Q: What does HSE12s give for Li2RhGa in #216 (biaxial ε_∥ = +2.4%, (001) plane)?
A: The density of states within about 0.2 eV of the Fermi energy is 0.278 states/eV per atom, the mean Fermi velocity ⟨v_F⟩ is 9.132 10⁵ m/s and the mean in-plane normal stress in the tension-positive convention is 1.931 GPa.

Task: estimate the BLYP result for Ge3Sn4C3 in R3m (remark: doubtful: it includes the strain energy of another functional's geometry).
Answer: formation enthalpy 0.71 eV/atom

Task: estimate the HSE06 result for La4AsTe3 in #65.
Answer: lowest q = 0 optical phonon frequency ν_opt (minus sign if imaginary) 56.38 cm⁻¹

Task: estimate the PBEsol result for Cd3GeTe4 in #221.
Answer: bulk modulus B_0 57 GPa

Q: What does MS0 give for La4SbP2Se in #10?
A: The density of states within about 0.2 eV of the Fermi energy is 0.296 states/eV per atom.

Task: estimate the r2SCAN result for Y4HfRh5 in #123.
Answer: formation enthalpy -0.92 eV/atom

Task: estimate the HSE06 result for Gd2S3-type scandium sesquioxide.
Answer: formation enthalpy -3.58 eV/atom
In experiments on Sc2O3 (Mn2O3 type, Ia-3), the formation enthalpy is -1908.6 kJ/mol (298 K).

Task: estimate the HISS result for WCr2PtC in P4/mmm (+1% biaxial strain in the (001) plane) (remark: doubtful).
Answer: strain energy 2.644 meV per atom and mean in-plane normal stress in the tension-positive convention 4.356 GPa

Task: estimate the LDA result for alpha′-CoFe (biaxial ε_∥ = +1.5%, (110) plane).
Answer: average volume per atom 10.8 Å³/atom
As measured, unstrained CoFe (Pm-3m) has a volume of 11.66 Å³/atom (diffraction).

Task: estimate the TASK result for La2Pt4InSi3 in #115.
Answer: calculated VBM–CBM gap 0.00 eV

Task: estimate the PBEsol result for ordered Ga0.5Al0.5As0.75Sb0.25 in #160 (keeping the Ga2Al2P3Sb lattice).
Answer: G_H 36.92 GPa, E_VRH 97.79 GPa, C11 149.7 GPa, C12 66.97 GPa and C13 59.47 GPa

Task: estimate the MACE-MPA-0 (machine-learned potential) result for AsTe in #225 (-1% strain applied along the [001] axis).
Answer: strain energy 1.168 meV per atom and uniaxial stress (tension positive) -1.477 GPa